Relaxed structures from a DFT study of Cu on Si's site in Si2ON2 (Cmc21)

They can include metastable forms and reference structures, such as a clean host or a free molecule. Learned potentials proposed many of the starting structures, and made any amorphous part.

A periodic cell (CuN64O32Si63, charge -2, atomic moments summing to 0.9 μB), relaxed in r2SCAN:
160
Lattice="-8.8846 0 9.712 8.8846 0 9.712 -8.8846 11.0019 0" pbc="T T T"
N -6.305 7.471 0.735
Si -2.94 1.925 2.448
Si -1.582 4.664 2.434
Si -6.018 7.411 2.424
Si -10.468 10.192 2.446
Si -7.352 10.156 2.386
O -4.445 7.094 2.724
O -8.922 9.879 2.8
N 1.972 0.65 3.167
N -2.015 0.685 3.204
N -2.522 3.436 3.19
N -6.947 6.165 3.181
N -6.422 8.9 3.191
Si 1.577 0.8 4.819
Si -6.018 3.563 4.848
Si -6.035 9.058 4.845
Si -1.58 0.832 4.854
Si -2.875 3.585 4.865
Si -7.316 6.309 4.856
Si -1.572 6.334 4.864
Si -11.766 9.082 4.864
Si -2.882 9.09 4.881
O 0 1.132 5.081
O -4.447 3.921 5.093
O -8.888 6.644 5.106
O -4.461 9.386 5.114
N -6.35 2.049 5.571
N 2.494 2.033 5.617
N -2.475 2.087 5.624
N -6.956 4.798 5.605
N -1.951 4.829 5.621
N -6.389 7.546 5.614
N -2.491 7.577 5.627
N -10.853 10.33 5.627
N -6.957 10.297 5.612
Si -6.014 1.895 7.277
Si -2.858 1.936 7.293
Si 2.868 1.89 7.284
Si -7.307 4.642 7.289
Si 1.573 4.648 7.28
Si -1.569 4.68 7.292
Si -11.76 7.421 7.297
Si -6.025 7.405 7.286
Si -2.871 7.432 7.301
Si -10.476 10.176 7.298
Si -7.327 10.157 7.279
Si -1.558 10.184 7.322
O -4.419 1.634 7.513
O 4.445 1.571 7.536
O -8.894 4.34 7.527
O -0.001 4.344 7.526
O -4.446 7.097 7.533
O -8.902 9.839 7.534
N -6.911 0.639 7.866
N 1.931 0.659 8.047
N -6.36 3.43 8.019
N 2.48 3.395 8.039
N 1.951 6.146 8.035
N -6.961 6.171 8.034
N -6.403 8.917 8.038
N -1.944 0.686 8.055
N -2.46 3.431 8.055
N -10.831 6.185 8.055
N -1.94 6.189 8.052
N -11.401 8.933 8.055
N -2.515 8.943 8.057
Cu -7.512 0.846 9.637
Si -1.602 0.838 9.733
Si 1.556 0.809 9.719
Si -5.97 3.556 9.715
Si -2.873 3.61 9.717
Si 2.831 3.563 9.714
Si 5.942 3.586 9.729
Si -10.476 6.324 9.731
Si -7.327 6.298 9.711
Si -1.559 6.338 9.726
Si 1.581 6.303 9.71
Si -14.96 9.051 9.718
Si -11.8 9.084 9.727
Si -6.035 9.059 9.712
Si -2.883 9.082 9.731
Si 7.274 0.88 9.815
O 4.379 3.994 9.941
O -4.409 4.073 9.873
O -0.018 1.145 9.974
O -8.901 6.641 9.969
O 0.013 6.678 9.951
O -13.366 9.395 9.954
O -4.466 9.381 9.963
O -9.113 1.38 10.395
N 2.498 2.044 10.472
N -6.191 2.116 10.482
N -2.53 2.087 10.488
N 6.151 2.052 10.464
N -10.864 4.812 10.48
N -6.946 4.805 10.458
N -1.906 4.821 10.482
N 1.863 4.771 10.459
N -6.402 7.548 10.457
N -11.4 7.574 10.485
N -2.501 7.566 10.478
N -15.986 10.11 10.465
N -10.864 10.327 10.484
N -6.966 10.297 10.467
N -1.986 10.318 10.495
Si -5.995 1.905 12.101
Si -7.312 4.627 12.125
Si 1.548 4.663 12.144
Si -6.025 7.389 12.126
Si -7.329 10.148 12.145
Si -2.888 1.925 12.171
Si 2.83 1.907 12.158
Si -1.58 4.676 12.161
Si -11.766 7.426 12.161
Si -2.878 7.427 12.15
Si -10.471 10.176 12.153
O -0.017 4.342 12.435
O -8.897 4.352 12.389
O -4.449 7.075 12.375
O -8.903 9.81 12.372
O -4.427 1.59 12.519
O 4.386 1.594 12.48
N -1.922 0.691 12.909
N 1.898 0.663 12.89
N -6.404 3.407 12.918
N -2.505 3.44 12.918
N 2.478 3.429 12.886
N -10.828 6.185 12.903
N -6.947 6.151 12.885
N -1.952 6.188 12.911
N -11.395 8.94 12.917
N -6.387 8.902 12.873
N -2.52 8.934 12.905
Si -1.566 0.83 14.591
Si 1.577 0.796 14.588
Si -6.026 3.542 14.568
Si -2.881 3.574 14.592
Si -7.309 6.292 14.558
Si -1.578 6.329 14.584
Si -6.03 9.039 14.552
O 0.005 1.149 14.833
O -4.454 3.884 14.841
O -8.88 6.638 14.814
O -4.459 9.38 14.813
N -6.95 4.786 15.323
N -1.962 4.825 15.344
N -6.369 7.52 15.306
N -2.492 7.577 15.339
N -6.993 10.245 15.264
N -2.486 2.074 15.353
N -10.855 10.336 15.356
Si -2.857 1.911 17.031
Si -1.582 4.668 17.018
Si -6.015 7.396 16.99
Si -7.306 10.15 16.978
O -4.439 7.06 17.23
O -8.889 9.784 17.203
N -6.391 8.886 17.732
N -1.912 0.694 17.806
N -2.529 3.44 17.773

A periodic cell (CuN64O32Si63, atomic moments summing to 2.5 μB), relaxed in r2SCAN:
160
Lattice="-8.8846 0 9.712 8.8846 0 9.712 -8.8846 11.0019 0" pbc="T T T"
N -6.372 7.543 0.749
Si -2.918 1.927 2.444
Si -1.571 4.665 2.425
Si -6.022 7.416 2.435
Si -7.322 10.162 2.438
O -4.448 7.096 2.675
O -8.899 9.863 2.689
N -1.969 0.69 3.178
N 1.966 0.668 3.176
N -2.51 3.435 3.182
N -6.952 6.177 3.184
N -6.403 8.917 3.197
Si -1.577 0.829 4.847
Si 1.574 0.818 4.847
Si -6.015 3.578 4.849
Si -2.873 3.582 4.858
Si -7.318 6.321 4.86
Si -1.572 6.33 4.85
Si -11.755 9.08 4.855
Si -6.019 9.066 4.864
O 0 1.146 5.076
O -4.445 3.913 5.103
O -8.887 6.655 5.106
O -4.448 9.397 5.104
N -6.365 2.058 5.589
N -2.494 2.072 5.61
N 2.495 2.058 5.608
N -6.951 4.808 5.609
N -1.943 4.822 5.607
N -6.388 7.557 5.617
N -2.503 7.567 5.607
N -10.829 10.322 5.609
N -6.947 10.311 5.61
Si -5.994 1.922 7.268
Si -2.853 1.925 7.285
Si 2.861 1.912 7.282
Si -7.318 4.659 7.284
Si -1.569 4.678 7.279
Si 1.571 4.666 7.278
Si -11.749 7.42 7.286
Si -6.018 7.41 7.289
Si -2.876 7.419 7.281
Si -10.457 10.17 7.281
Si -7.315 10.164 7.284
Si -1.585 10.172 7.289
O -4.425 1.611 7.536
O 4.434 1.591 7.521
O -8.89 4.333 7.532
O 0.001 4.354 7.526
O -4.446 7.082 7.531
O -8.886 9.836 7.525
N -6.94 0.662 7.913
N -1.937 0.678 8.039
N 1.937 0.673 8.038
N -6.372 3.429 8.031
N -2.473 3.429 8.038
N 2.484 3.42 8.035
N -10.824 6.179 8.042
N -6.95 6.171 8.04
N -1.943 6.184 8.038
N 1.947 6.172 8.035
N -11.381 8.93 8.04
N -6.386 8.925 8.037
N -2.517 8.93 8.037
Si -1.576 0.828 9.715
Si 1.568 0.822 9.712
Cu -7.394 0.887 9.72
Si 7.225 0.857 9.728
Si -5.965 3.603 9.697
Si -2.843 3.59 9.708
Si 2.845 3.578 9.709
Si 5.967 3.595 9.709
Si -10.461 6.32 9.717
Si -7.317 6.317 9.713
Si -1.568 6.336 9.71
Si 1.562 6.318 9.705
Si -14.888 9.05 9.691
Si -11.753 9.078 9.711
Si -6.021 9.071 9.711
Si -2.879 9.076 9.711
O -4.401 3.993 9.911
O 4.404 3.968 9.939
O 0.002 6.688 9.948
O -13.329 9.406 9.946
O -0.003 1.157 9.962
O -8.888 6.637 9.97
O -4.45 9.398 9.962
O -9.074 1.403 10.096
N -6.225 2.115 10.497
N -2.512 2.069 10.469
N 2.505 2.06 10.465
N 6.224 2.061 10.461
N -10.837 4.807 10.465
N -6.93 4.809 10.464
N -1.907 4.819 10.467
N 1.899 4.804 10.462
N -11.387 7.568 10.465
N -6.387 7.559 10.461
N -2.502 7.568 10.465
N -15.866 10.21 10.473
N -10.833 10.319 10.468
N -6.95 10.312 10.463
N -1.958 10.323 10.462
Si 2.846 1.916 12.146
Si -7.307 4.653 12.136
Si -1.569 4.678 12.147
Si 1.559 4.669 12.143
Si -11.759 7.42 12.139
Si -6.014 7.409 12.133
Si -2.872 7.425 12.139
Si -10.453 10.166 12.14
Si -7.32 10.159 12.137
Si -1.586 10.185 12.136
Si -5.968 1.91 12.164
Si -2.851 1.921 12.152
O 4.407 1.59 12.448
O -8.883 4.339 12.381
O -0.006 4.342 12.416
O -4.441 7.083 12.379
O -8.888 9.809 12.378
O -4.407 1.573 12.463
N -1.911 0.681 12.893
N 1.913 0.674 12.889
N -6.379 3.42 12.905
N -2.499 3.439 12.896
N 2.493 3.433 12.889
N -10.828 6.18 12.889
N -6.94 6.168 12.887
N -1.942 6.188 12.897
N -11.397 8.934 12.891
N -6.375 8.924 12.881
N -2.505 8.936 12.892
Si -1.564 0.825 14.574
Si 1.57 0.814 14.571
Si -6.014 3.57 14.574
Si -2.871 3.578 14.57
Si -7.314 6.318 14.558
Si -1.574 6.329 14.572
Si -11.76 9.079 14.567
Si -6.009 9.061 14.554
O 0.004 1.151 14.839
O -4.443 3.899 14.822
O -8.884 6.652 14.811
O -4.444 9.403 14.816
N -2.498 2.067 15.32
N -6.944 4.811 15.319
N -1.948 4.819 15.327
N -6.373 7.549 15.308
N -2.498 7.572 15.325
N -10.836 10.32 15.324
N -6.968 10.282 15.295
Si -2.88 1.923 16.991
Si -1.576 4.666 17
Si -6.008 7.403 16.981
Si -7.33 10.138 16.978
O -4.437 7.088 17.241
O -8.901 9.822 17.236
N -6.388 8.909 17.735
N -1.966 0.678 17.755
N -2.519 3.434 17.752

A periodic cell (CuN32O16Si31, charge +1, net moment 2 μB), relaxed in HSE06 with forces of up to 0.12 eV/Å left:
80
Lattice="8.8846 -5.5009 0 -8.8846 -5.5009 0 0 -5.5009 -9.712" pbc="T T T"
Si -2.918 -12.891 -9.702
Si -1.561 -10.178 -9.702
Si 7.248 -10.105 -9.645
O 4.478 -12.598 -9.526
O -4.494 -12.497 -9.49
O 0.015 -9.867 -9.465
O -0.191 -15.086 -9.183
N 1.948 -11.711 -8.968
N 2.52 -8.975 -8.975
N -2.462 -8.919 -8.95
N 6.203 -8.916 -8.952
N 1.857 -6.317 -8.971
N 2.561 -14.372 -8.929
N -1.967 -11.674 -8.942
N 6.928 -11.659 -8.943
Si 1.561 -11.852 -7.288
Si -1.575 -11.831 -7.275
Si -2.831 -9.073 -7.28
Si 2.858 -9.094 -7.281
Si 5.968 -9.058 -7.259
Si 1.54 -6.35 -7.254
Si -1.597 -6.303 -7.276
Si -5.975 -9.093 -7.233
O -0.003 -12.172 -7.053
O -4.413 -9.433 -7.083
O 4.409 -9.398 -6.966
O -0.024 -6.643 -7.03
N -2.507 -13.056 -6.51
N 2.501 -13.089 -6.537
N -6.915 -10.343 -6.546
N -1.92 -10.313 -6.516
N 1.929 -10.338 -6.548
N 6.904 -10.305 -6.519
N -2.499 -7.564 -6.521
N 2.474 -7.586 -6.531
Si 1.573 -10.197 -4.875
Si -5.997 -7.452 -4.874
Si 2.879 -7.428 -4.873
Si -1.577 -4.66 -4.857
Si 1.566 -4.691 -4.871
Si -1.558 -10.157 -4.843
Si -2.861 -7.414 -4.848
Si 6.022 -7.403 -4.836
O 0.019 -9.854 -4.585
O -4.44 -7.115 -4.612
O 4.44 -7.103 -4.599
O 0.005 -4.353 -4.641
N 1.93 -11.731 -4.157
N -1.951 -11.654 -4.076
N -6.374 -8.964 -4.122
N 2.523 -8.954 -4.13
N -2.469 -8.911 -4.084
N 6.417 -8.909 -4.087
N -1.956 -6.163 -4.092
N 1.934 -6.201 -4.119
Si 2.966 -9.049 -2.49
Si -7.297 -6.42 -2.502
Si 1.554 -6.354 -2.454
Si 2.898 -3.634 -2.459
Si -2.853 -9.065 -2.414
Si -1.577 -6.328 -2.423
Si 7.321 -6.281 -2.407
Si -2.804 -3.562 -2.417
O 0.026 -12.075 -2.18
O -4.424 -9.428 -2.194
O 4.497 -9.385 -2.161
O -0.006 -6.678 -2.191
N 2.1 -10.401 -1.783
N -6.389 -7.622 -1.701
N 2.502 -7.595 -1.703
N 6.45 -7.559 -1.663
N -2.52 -7.549 -1.658
N 1.959 -4.857 -1.688
N -1.916 -4.816 -1.662
N -1.925 -10.286 -1.635
Cu -7.508 -4.69 -0.074
Si 2.918 -7.365 -0.049
Si 1.569 -4.702 -0.021
Si 2.883 -1.987 -0.034
Si -2.82 -1.913 0

A periodic cell (CuN32O16Si31, net moment 3 μB), relaxed in HSE06 with forces of up to 0.22 eV/Å left:
80
Lattice="8.8846 -5.5009 0 -8.8846 -5.5009 0 0 -5.5009 -9.712" pbc="T T T"
Si -1.571 -10.173 -9.708
Cu -7.392 -10.114 -9.711
Si 7.237 -10.136 -9.696
O -4.472 -12.531 -9.497
O 4.478 -12.524 -9.512
O 0.005 -9.863 -9.464
O -0.174 -15.094 -9.339
N -2.637 -14.43 -8.96
N -1.96 -11.68 -8.952
N 1.947 -11.703 -8.961
N 6.957 -11.672 -8.956
N 2.509 -8.955 -8.96
N -2.492 -8.923 -8.952
N 1.871 -6.297 -8.953
N 2.662 -14.402 -8.935
Si 1.573 -11.856 -7.288
Si -1.566 -11.834 -7.284
Si -5.956 -9.097 -7.263
Si -2.837 -9.075 -7.272
Si 2.853 -9.095 -7.275
Si 5.976 -9.067 -7.269
Si -1.579 -6.307 -7.282
Si 1.559 -6.342 -7.261
O 0.001 -12.184 -7.054
O -4.394 -9.424 -6.974
O 4.417 -9.398 -6.983
O -0.013 -6.626 -7.005
N -2.506 -13.061 -6.525
N 2.509 -13.087 -6.532
N -6.903 -10.338 -6.539
N -1.901 -10.314 -6.529
N 1.93 -10.341 -6.536
N 6.917 -10.306 -6.528
N -2.49 -7.559 -6.527
N 2.473 -7.592 -6.52
Si -1.555 -10.166 -4.851
Si 1.579 -10.192 -4.858
Si -6.005 -7.443 -4.862
Si -2.862 -7.414 -4.855
Si 2.873 -7.435 -4.859
Si 6.016 -7.411 -4.851
Si -1.57 -4.662 -4.861
Si 1.581 -4.689 -4.868
O 0.015 -9.857 -4.591
O -4.438 -7.112 -4.608
O 4.442 -7.098 -4.618
O 0.009 -4.356 -4.645
N -1.954 -11.667 -4.096
N 1.936 -11.715 -4.125
N -6.379 -8.954 -4.111
N 2.521 -8.951 -4.119
N -2.475 -8.919 -4.099
N 6.407 -8.917 -4.096
N -1.949 -6.166 -4.098
N 1.943 -6.197 -4.106
Si -7.319 -6.37 -2.452
Si -2.866 -9.074 -2.432
Si 2.902 -9.083 -2.447
Si 1.573 -6.35 -2.434
Si -1.571 -6.329 -2.426
Si 7.313 -6.321 -2.425
Si -2.848 -3.574 -2.425
Si 2.873 -3.606 -2.44
O -0.005 -12.167 -2.203
O -4.438 -9.406 -2.201
O 4.467 -9.396 -2.179
O 0 -6.662 -2.192
N 1.963 -10.348 -1.786
N -1.955 -10.319 -1.668
N -6.402 -7.605 -1.685
N -2.506 -7.564 -1.67
N 2.506 -7.585 -1.681
N 6.411 -7.573 -1.669
N -1.933 -4.82 -1.668
N 1.952 -4.844 -1.675
Si -2.905 -7.4 -0.003
Si 2.917 -7.402 -0.018
Si 1.573 -4.695 -0.005
Si 2.871 -1.953 -0.024
Si -2.847 -1.91 -0.003

A periodic cell (CuN32O16Si31, charge -1, net moment 2 μB), relaxed in HSE06:
80
Lattice="8.8846 -5.5009 0 -8.8846 -5.5009 0 0 -5.5009 -9.712" pbc="T T T"
Si -2.931 -12.89 -9.703
Si -1.565 -10.161 -9.695
Si -2.865 -7.397 -9.702
Si 7.266 -10.103 -9.623
O -4.492 -12.503 -9.507
O 4.454 -12.538 -9.523
O 0.018 -9.868 -9.47
O -0.192 -15.123 -9.11
N 1.942 -11.719 -8.981
N 2.541 -8.973 -8.982
N -6.234 -8.943 -8.966
N 6.193 -8.916 -8.954
N 1.83 -6.317 -8.974
N -1.97 -11.668 -8.944
N 6.916 -11.658 -8.932
N -2.483 -8.909 -8.939
Si 1.58 -11.87 -7.307
Si -1.566 -11.824 -7.279
Si -5.981 -9.111 -7.317
Si -2.855 -9.069 -7.263
Si 2.845 -9.089 -7.291
Si 5.962 -9.051 -7.262
Si -1.586 -6.294 -7.269
Si 1.539 -6.336 -7.307
O 0.001 -12.166 -7.054
O -4.409 -9.414 -6.976
O 4.406 -9.376 -6.954
O -0.029 -6.615 -6.971
N 1.936 -10.35 -6.557
N 2.509 -13.104 -6.548
N -2.5 -13.049 -6.514
N -6.904 -10.35 -6.548
N -1.911 -10.307 -6.517
N 6.888 -10.297 -6.511
N -2.493 -7.555 -6.513
N 2.453 -7.589 -6.542
Si 1.6 -10.208 -4.872
Si -6.007 -7.466 -4.885
Si 2.871 -7.445 -4.885
Si 1.587 -4.706 -4.885
Si -1.571 -4.65 -4.856
Si -1.544 -10.156 -4.843
Si -2.861 -7.411 -4.843
Si 6.022 -7.391 -4.84
O 0.032 -9.859 -4.61
O -4.439 -7.13 -4.608
O 4.441 -7.092 -4.634
O 0.014 -4.367 -4.647
N 1.927 -11.746 -4.165
N -1.958 -11.644 -4.07
N -6.365 -8.977 -4.123
N 2.548 -8.963 -4.147
N -2.445 -8.904 -4.076
N 6.433 -8.89 -4.083
N 1.94 -6.214 -4.116
N -1.966 -6.149 -4.084
Si 2.9 -9.114 -2.461
Si -7.283 -6.36 -2.475
Si -2.839 -9.073 -2.407
Si 1.58 -6.363 -2.442
Si -1.575 -6.315 -2.415
Si 7.344 -6.298 -2.398
Si 2.891 -3.616 -2.45
Si -2.832 -3.548 -2.415
O 0.021 -12.175 -2.221
O -4.413 -9.429 -2.21
O 4.486 -9.362 -2.2
O -0.003 -6.653 -2.2
N 2.01 -10.375 -1.82
N -6.384 -7.619 -1.706
N 2.501 -7.603 -1.699
N -2.51 -7.55 -1.657
N 6.428 -7.549 -1.652
N 1.964 -4.854 -1.688
N -1.926 -4.803 -1.657
N -1.897 -10.289 -1.623
Cu 1.414 -10.157 -0.063
Si 2.892 -7.461 -0.021
Si 1.592 -4.705 -0.013
Si 2.843 -1.934 -0.028

A periodic cell (CuN32O16Si31, charge -2, net moment 1 μB), relaxed in HSE06 with forces of up to 0.10 eV/Å left:
80
Lattice="8.8846 -5.5009 0 -8.8846 -5.5009 0 0 -5.5009 -9.712" pbc="T T T"
Si -2.964 -12.887 -9.696
Si -1.568 -10.155 -9.688
Si -2.857 -7.376 -9.701
O 4.479 -12.455 -9.57
Si 7.284 -10.087 -9.6
O -4.521 -12.505 -9.504
O 0.018 -9.875 -9.464
O -0.209 -15.095 -9.053
N 1.94 -11.727 -8.983
N 2.584 -9.021 -8.989
N -6.166 -8.905 -8.966
N 6.167 -8.915 -8.952
N 1.741 -6.402 -8.98
N -1.989 -11.662 -8.942
N 6.936 -11.656 -8.922
N -2.49 -8.9 -8.936
Si 1.587 -11.879 -7.311
Si -1.565 -11.819 -7.282
Si -5.967 -9.103 -7.346
Si -2.856 -9.059 -7.256
Si 2.847 -9.096 -7.295
Si 5.956 -9.047 -7.259
Si -1.568 -6.283 -7.26
Si 1.536 -6.346 -7.343
O 0 -12.159 -7.06
O -4.398 -9.406 -6.935
O 4.407 -9.373 -6.928
O -0.027 -6.59 -6.9
N -6.882 -10.358 -6.566
N 1.942 -10.359 -6.555
N 2.504 -13.109 -6.54
N -2.495 -13.043 -6.511
N -1.903 -10.3 -6.517
N 6.879 -10.291 -6.503
N 2.453 -7.597 -6.546
N -2.483 -7.547 -6.509
Si 1.617 -10.215 -4.867
Si -6.009 -7.478 -4.886
Si 2.874 -7.451 -4.896
Si 1.603 -4.715 -4.91
Si -1.56 -4.646 -4.856
Si -1.533 -10.149 -4.842
Si -2.857 -7.408 -4.841
Si 6.028 -7.385 -4.837
O 0.026 -4.372 -4.658
O 0.043 -9.863 -4.614
O -4.436 -7.141 -4.607
O 4.447 -7.091 -4.638
N 1.935 -11.756 -4.169
N 2.563 -8.964 -4.154
N -1.959 -11.632 -4.066
N -6.359 -8.989 -4.124
N -2.428 -8.895 -4.068
N 6.455 -8.879 -4.08
N 1.945 -6.219 -4.125
N -1.97 -6.141 -4.077
Si 2.902 -9.112 -2.456
Si -7.264 -6.348 -2.469
Si -2.835 -9.074 -2.398
Si 1.59 -6.368 -2.447
Si -1.574 -6.314 -2.409
Si 7.361 -6.288 -2.394
Si 2.888 -3.619 -2.446
Si -2.818 -3.537 -2.413
O 0.031 -12.175 -2.248
O -4.41 -9.437 -2.22
O 4.503 -9.342 -2.217
O -0.001 -6.657 -2.21
N 2.03 -10.374 -1.846
N -6.385 -7.629 -1.706
N 2.522 -7.59 -1.708
N -2.517 -7.544 -1.65
N 1.957 -4.858 -1.691
N -1.92 -4.799 -1.653
N -1.885 -10.282 -1.611
N 6.455 -7.545 -1.648
Cu 1.385 -10.147 -0.094
Si 2.921 -7.46 -0.014
Si 1.601 -4.717 -0.009
Si 2.792 -1.94 -0.006

A periodic cell (CuN32O16Si31, charge -3), relaxed in HSE06:
80
Lattice="8.8846 -5.5009 0 -8.8846 -5.5009 0 0 -5.5009 -9.712" pbc="T T T"
Si -2.968 -12.906 -9.697
Si -1.581 -10.155 -9.687
Si 1.601 -10.23 -9.708
Si -2.857 -7.352 -9.699
Si 2.782 -7.447 -9.706
O 4.491 -12.387 -9.571
Si 7.34 -10.06 -9.632
O -4.522 -12.514 -9.51
O 0.01 -9.887 -9.465
O -0.188 -14.973 -9.188
N 1.934 -11.744 -8.975
N 2.602 -9.05 -8.987
N 6.146 -8.937 -8.964
N -1.998 -11.667 -8.946
N 6.98 -11.648 -8.935
N -6.031 -8.904 -8.95
N -2.502 -8.892 -8.938
N 1.717 -6.492 -8.929
Si 1.589 -11.886 -7.301
Si -1.564 -11.825 -7.288
Si -5.944 -9.113 -7.338
Si -2.858 -9.059 -7.254
Si 2.84 -9.099 -7.286
Si 5.95 -9.055 -7.275
Si -1.556 -6.277 -7.268
Si 1.535 -6.348 -7.323
O -0.002 -12.161 -7.056
O -4.381 -9.419 -6.866
O 4.405 -9.371 -6.916
O -0.029 -6.571 -6.85
N -2.496 -13.051 -6.519
N 2.499 -13.121 -6.535
N -6.869 -10.36 -6.546
N 1.943 -10.366 -6.542
N -1.894 -10.301 -6.528
N 6.874 -10.291 -6.505
N 2.448 -7.605 -6.527
N -2.484 -7.541 -6.517
Si -6.027 -7.481 -4.883
Si 2.876 -7.446 -4.891
Si -1.574 -4.65 -4.855
Si 1.597 -4.716 -4.901
Si -1.531 -10.154 -4.85
Si 1.621 -10.216 -4.841
Si -2.867 -7.414 -4.848
Si 6.021 -7.39 -4.846
O 0.013 -4.375 -4.653
O 0.039 -9.846 -4.633
O -4.446 -7.146 -4.611
O 4.449 -7.062 -4.643
N 1.906 -11.777 -4.176
N 2.587 -8.955 -4.168
N -1.957 -11.642 -4.084
N -6.376 -8.987 -4.113
N -2.44 -8.904 -4.079
N 6.42 -8.892 -4.08
N 1.941 -6.216 -4.112
N -1.98 -6.148 -4.077
Si -7.322 -6.327 -2.459
Si -2.844 -9.086 -2.405
Si 2.843 -9.114 -2.449
Si 1.595 -6.358 -2.433
Si -1.581 -6.318 -2.407
Si 7.34 -6.311 -2.404
Si -2.872 -3.553 -2.408
Si 2.869 -3.592 -2.435
O -0.01 -12.268 -2.272
O -4.426 -9.415 -2.226
O 4.454 -9.389 -2.201
O -0.004 -6.633 -2.211
N 1.824 -10.293 -1.987
N -6.394 -7.599 -1.701
N -2.515 -7.556 -1.655
N 2.546 -7.564 -1.707
N 6.41 -7.557 -1.656
N -1.946 -4.804 -1.651
N 1.947 -4.842 -1.681
N -1.917 -10.309 -1.634
Cu -7.277 -4.738 -0.062
Si 2.944 -7.465 -0.006

A periodic cell (CuN32O16Si31, charge +1, net moment 2 μB), relaxed in DD-RSH-CAM with forces of up to 0.11 eV/Å left:
80
Lattice="8.8846 -5.5009 0 -8.8846 -5.5009 0 0 -5.5009 -9.712" pbc="T T T"
Si -2.927 -12.896 -9.696
Si -1.564 -10.193 -9.693
Si -2.81 -7.428 -9.71
O 4.49 -12.658 -9.59
Si 7.194 -10.105 -9.628
O -4.506 -12.521 -9.529
O 0.016 -9.939 -9.489
O -0.259 -15.15 -9.173
N 1.981 -11.716 -8.959
N 2.498 -8.985 -8.96
N 2.58 -14.358 -8.911
N -2.001 -11.672 -8.925
N 6.87 -11.655 -8.924
N -2.43 -8.918 -8.935
N 6.165 -8.911 -8.936
N 1.911 -6.317 -8.939
Si -1.577 -11.826 -7.269
Si 1.565 -11.85 -7.29
Si -2.815 -9.065 -7.27
Si 2.851 -9.094 -7.272
Si -1.604 -6.29 -7.277
Si -5.959 -9.077 -7.227
Si 5.957 -9.048 -7.247
Si 1.545 -6.342 -7.231
O -0.002 -12.118 -7.091
O -4.398 -9.367 -7.092
O -0.021 -6.578 -7.085
O 4.4 -9.333 -6.959
N -2.477 -13.062 -6.496
N 2.47 -13.096 -6.523
N -6.87 -10.349 -6.533
N -1.94 -10.321 -6.499
N 1.951 -10.35 -6.541
N 6.869 -10.31 -6.507
N -2.454 -7.571 -6.502
N 2.445 -7.596 -6.517
Si 1.578 -10.204 -4.879
Si -6 -7.463 -4.874
Si 2.887 -7.438 -4.874
Si -1.578 -4.674 -4.859
Si 1.577 -4.704 -4.868
Si -1.557 -10.168 -4.834
Si -2.853 -7.425 -4.842
Si 6.038 -7.413 -4.83
O 0.009 -4.432 -4.683
O 0.022 -9.909 -4.614
O -4.437 -7.185 -4.649
O 4.452 -7.165 -4.627
N 1.957 -11.729 -4.156
N -1.968 -11.653 -4.059
N -6.41 -8.956 -4.109
N 2.506 -8.951 -4.131
N -2.439 -8.909 -4.068
N 6.464 -8.903 -4.075
N -1.987 -6.157 -4.075
N 1.974 -6.2 -4.11
Si 2.985 -9.027 -2.508
Si -7.291 -6.408 -2.512
Si 1.56 -6.348 -2.455
Si 2.878 -3.625 -2.456
Si -2.86 -9.056 -2.41
Si -1.58 -6.326 -2.417
Si 7.317 -6.266 -2.395
Si -2.781 -3.555 -2.416
O 0.034 -11.961 -2.192
O -4.439 -9.346 -2.227
O 4.516 -9.317 -2.201
O -0.003 -6.626 -2.229
N 2.151 -10.396 -1.816
N -6.436 -7.625 -1.684
N 2.473 -7.605 -1.693
N 1.983 -4.865 -1.674
N -1.987 -10.298 -1.615
N -2.499 -7.555 -1.642
N 6.508 -7.575 -1.646
N -1.94 -4.827 -1.646
Cu 1.313 -10.144 -0.13
Si 2.93 -7.375 -0.049
Si 1.574 -4.722 -0.014
Si 2.882 -2.02 -0.033

A periodic cell (CuN32O16Si31, charge -1, net moment 2 μB), relaxed in DD-RSH-CAM with forces of up to 0.16 eV/Å left:
80
Lattice="8.8846 -5.5009 0 -8.8846 -5.5009 0 0 -5.5009 -9.712" pbc="T T T"
Si -2.924 -12.907 -9.703
Si -1.569 -10.179 -9.696
Si -2.86 -7.42 -9.7
O 4.46 -12.607 -9.565
Si 7.236 -10.135 -9.637
O -4.486 -12.577 -9.547
O 0.013 -9.935 -9.505
O -0.19 -15.238 -9.205
N 1.984 -11.703 -8.962
N 2.503 -8.963 -8.965
N -2.649 -14.417 -8.94
N 2.588 -14.415 -8.932
N -1.998 -11.67 -8.933
N 6.866 -11.664 -8.916
N -2.454 -8.917 -8.93
N 1.893 -6.281 -8.946
Si 1.586 -11.853 -7.301
Si -1.568 -11.818 -7.278
Si -5.985 -9.09 -7.301
Si -2.849 -9.061 -7.261
Si 2.841 -9.075 -7.286
Si 5.966 -9.045 -7.258
Si -1.586 -6.292 -7.269
Si 1.55 -6.322 -7.3
O 0.004 -12.101 -7.092
O -4.409 -9.342 -7.007
O 4.406 -9.309 -6.986
O -0.024 -6.551 -7.008
N -2.461 -13.06 -6.503
N 2.477 -13.099 -6.526
N 1.969 -10.35 -6.542
N -6.873 -10.35 -6.525
N -1.949 -10.318 -6.506
N 6.862 -10.307 -6.505
N -2.452 -7.567 -6.499
N 2.421 -7.591 -6.523
Si 1.6 -10.209 -4.871
Si -6.013 -7.467 -4.875
Si 2.87 -7.451 -4.879
Si -1.573 -4.668 -4.857
Si 1.59 -4.709 -4.874
Si -1.551 -10.172 -4.842
Si -2.858 -7.426 -4.842
Si 6.028 -7.408 -4.84
O 4.447 -7.158 -4.669
O 0.01 -4.435 -4.678
O 0.026 -9.926 -4.643
O -4.437 -7.195 -4.643
N 1.97 -11.724 -4.141
N -1.985 -11.649 -4.063
N -6.408 -8.96 -4.102
N 2.508 -8.951 -4.129
N -2.42 -8.906 -4.07
N 6.467 -8.894 -4.078
N -1.997 -6.151 -4.076
N 1.979 -6.203 -4.099
Si 2.901 -9.096 -2.458
Si -7.275 -6.335 -2.464
Si -2.85 -9.065 -2.413
Si -1.579 -6.312 -2.417
Si 1.583 -6.349 -2.435
Si 7.334 -6.294 -2.4
Si 2.875 -3.598 -2.439
Si -2.824 -3.544 -2.419
O 0.021 -12.08 -2.241
O -4.427 -9.354 -2.242
O 4.491 -9.287 -2.245
O -0.003 -6.588 -2.236
N 2.07 -10.377 -1.793
N -6.43 -7.62 -1.686
N 2.461 -7.607 -1.679
N 1.993 -4.857 -1.67
N -1.967 -10.309 -1.623
N -2.474 -7.563 -1.647
N 6.47 -7.566 -1.639
N -1.964 -4.817 -1.648
Si 2.89 -7.463 -0.012
Cu -7.417 -4.653 -0.046
Si 1.595 -4.709 -0.005
Si 2.834 -1.936 -0.017
